First-principles data

| Formula | Symmetry | System | lab value | Theory | Remark | Result |
|---|---|---|---|---|---|---|
| Tl3VSe4 | I-43m | - | - | DFT (PBE) | - | atomic volume 31 Å³/atom |
| orthorhombic Sn2ZrTiO6 | Pmm2 | - | - | DFT (PBE) | doubtful | effective mass of electrons 0.34 m₀ |
| orthorhombic SnGeS2 | Cmc2_1 | - | - | rev-vdW-DF2 | - | atomic volume 23 Å³/atom |
| tetragonal GaCu2Zn | P4/mmm | - | - | DFT (PBE) | - | lowest Γ-point phonon frequency excluding acoustic modes (imaginary reported as negative) 90.64 cm^-1 |
| tetragonal Mn6ZnGaC2 | P4/mmm | - | - | DFT (PBE) | - | total magnetic moment per atom 0.9 μB per atom |
| tetragonal TaAl | P4/mmm | +2% uniaxial strain along [001] | - | revPBE | doubtful | DOS within ~0.2 eV of E_F 0.357 states/eV per atom |
| LaMoSb3 | Pbcm | on the lattice of LaCrSb3 | - | DFT (r2SCAN) | - | DOS within ~0.4 eV of E_F 0.561 states/eV per atom |
| LaSbAl2O6 | R3 | - | - | DFT (PBE) | - | atomic volume 11 Å³/atom |
| Zn4Te2SSe | Amm2 | at 4 GPa | - | HSE06@PBE | - | calculated lowest direct band-gap energy E_dir 1.897 eV |
| cubic GeC7 | P-43m | - | - | DFT (PBE) | - | unit cell dimension a 3.870 Å; ρ 4.491 g/cm^3; mean nearest-neighbor separation 1.656 Å; shortest Ge nearest-neighbour distance 1.825 Å; largest Ge–ligand distance in the first coordination shell 1.825 Å |
| rhombohedral Zr3Si3N8 | R3 | -0.5% uniaxial strain along [0001] | - | DFT (PBE) | - | atomic volume 12 Å³/atom |
| rhombohedral NaLaTe2 | R-3m | - | - | DFT (PBEsol) | - | calculated bandgap 1.4 eV |
| orthorhombic BAlAsSb | Pmm2 | +1% uniaxial strain along [010] | - | DFT (PBEsol) | - | DOS within ~0.2 eV of E_F 0.069 states/eV per atom; E_strained − E_unstrained 0.838 meV per atom; σ (uniaxial, tension positive) 1.377 GPa |
| scandium sesquitelluride | - | 2D slab, -2% uniaxial strain along a shortest lattice vector | - | DFT (PBE) | - | lowest Γ-point phonon frequency excluding acoustic modes (imaginary reported as negative) 44.11 cm^-1 |
| tetragonal Ti2CSe2 | I4/mmm | - | - | rVV10 | - | single-crystal elastic constant C33 32.19 GPa; single-crystal elastic constant C44 13.86 GPa; Hill-averaged Poisson ratio 0.246 |
| orthorhombic K2CuSb | Cmcm | - | - | WC | - | calculated bandgap 1.1 eV |
| trigonal YGa5N6 | P-3m1 | - | - | DFT-LDA | - | formation enthalpy -0.7 eV per atom |
| trigonal In4Se3S | P3m1 | - | - | rev-vdW-DF2 | - | calculated bandgap 0.3 eV |
| cubic nickel disilicide | Fm-3m | at 3 GPa | - | DFT (r2SCAN) | - | DOS within ~0.2 eV of E_F 0.268 states/eV per atom; average electron speed at the Fermi level 6.586 10⁵ m/s |
| InGa2N3 | R3 | +2.4% biaxial strain in the (0001) plane | - | SevenNet-0 (machine-learned potential) | - | atomic volume 14 Å³/atom |
| orthorhombic CrVO4 | Cmcm | -1.5% uniaxial strain along [001] | unstrained CrVO4 (Cmcm): volume 11.38 Å³/atom (diffraction) | DFT (PBE) | - | atomic volume 12 Å³/atom |
| trigonal GeSSe | P3m1 | - | - | DFT-LDA | - | lowest Γ-point phonon frequency excluding acoustic modes (imaginary reported as negative) 132.1 cm^-1 |
| tetragonal Ca6SnGeO2 | P4/mmm | +1.2% biaxial strain in the (001) plane | - | PBE+D3(BJ) | - | E_strained − E_unstrained 2.518 meV per atom; half-trace of the in-plane stress tensor (compression negative) 1.606 GPa |
| tetragonal YSc2AlN4 | I-4m2 | - | - | PET-OMAD-S (machine-learned potential) | - | atomic volume 11 Å³/atom |